Calculated properties

When triclinic Br<sub>2</sub>Cl<sub>2</sub>NbV (space group P-1) is calculated with r2SCAN+U+rVV10, the volume per atom is 23.7 A^3/atom. Experiment gives Cl4FeNa (P212121) a volume of 26.45 Å³/atom (diffraction). When orthorhombic Cl<sub>4</sub>FeNa (space group P2<sub>1</sub>2<sub>1</sub>2<sub>1</sub>) is calculated with r2SCAN+U, the volume per atom is 26.3 A^3/atom. We ran r²SCAN on rhombohedral GdPbPdRh<sub>3</sub> (space group R3m) and found that its volume per atom is 18.2 A^3/atom. We ran r²SCAN on monoclinic B<sub>3</sub>GdW (space group P2<sub>1</sub>/m) and found that its volume per atom is 11.6 A^3/atom. We ran rev-vdW-DF2 on rhombohedral LiP<sub>2</sub>Sn<sub>2</sub> (space group R-3m) and found that its volume per atom is 22.2 A^3/atom. When ThCr2Si2-type Co<sub>2</sub>Si<sub>2</sub>Sr (space group I4/mmm) is calculated with GGA-PBEsol, the volume per atom is 15.9 A^3/atom. When Pd3Bi (space group Pm-3m) is calculated with r²SCAN, the volume per atom is 17.3 A^3/atom. We ran r2SCAN+rVV10 on tetragonal AsTe<sub>2</sub>Tl (space group I4<sub>1</sub>md) and found that its volume per atom is 30.7 A^3/atom. When tetragonal Cs<sub>2</sub>Li<sub>2</sub>Te<sub>4</sub>Ti (space group P4<sub>2</sub>/mcm) is calculated with GGA-PBE, the volume per atom is 37.9 A^3/atom. When monoclinic Ga<sub>2</sub>Mn<sub>5</sub>O<sub>12</sub>Pt (space group C2/m) is calculated with GGA-PBEsol, the volume per atom is 9.7 A^3/atom. We ran GGA-PBE on ZnSiF6 (space group R-3) and found that its volume per atom is 12.0 A^3/atom. We ran r²SCAN on tetragonal Co<sub>3</sub>Mn<sub>2</sub> (space group I4/mmm) and found that its volume per atom is 11.8 A^3/atom. We ran GGA-PBE on orthorhombic LaNi (space group Cmcm) and found that its volume per atom is 23.1 A^3/atom. We ran r2SCANh on triclinic AlLi<sub>3</sub>S<sub>4</sub>Zn (space group P1) and found that its volume per atom is 18.6 A^3/atom. We ran r2SCAN+rVV10 on rhombohedral Cl<sub>6</sub>CuFe (space group R3) and found that its volume per atom is 22.2 A^3/atom. When orthorhombic Cl<sub>6</sub>FeMn<sub>2</sub> (space group Pnnm) is calculated with HSE06, the volume per atom is 22.3 A^3/atom. We ran r2SCAN+rVV10 on Na2MgCl4 (space group Pbam) and found that its volume per atom is 21.7 A^3/atom. We ran r²SCAN on monoclinic Fe<sub>4</sub>Na<sub>3</sub>O<sub>8</sub> (space group C2/m) and found that its volume per atom is 11.1 A^3/atom. Experiment gives CoF3 (R-3c) a volume of 12.09 Å³/atom (diffraction). When tetragonal CoF<sub>3</sub> (space group I4/m) is calculated with r2SCAN+U, the volume per atom is 12.9 A^3/atom. When KAlTiO4 (space group P31c) is calculated with r²SCAN, the volume per atom is 16.4 A^3/atom. We ran r2SCAN+rVV10 on trigonal S<sub>4</sub>Te<sub>2</sub>Zr<sub>3</sub> (space group P3m1) and found that its volume per atom is 25.5 A^3/atom. We ran r²SCAN on trigonal CaCuITe (space group P3m1) and found that its volume per atom is 30.0 A^3/atom. We ran GGA-PBEsol on Sc5Mg3Rh2Cd2 (space group F-43m) and found that its volume per atom is 20.7 A^3/atom. As measured, F2Mn (P42/mnm) has a volume of 13.10 Å³/atom (diffraction). We ran r2SCAN+U on monoclinic F<sub>2</sub>Mn (space group P2<sub>1</sub>/c) and found that its volume per atom is 12.2 A^3/atom.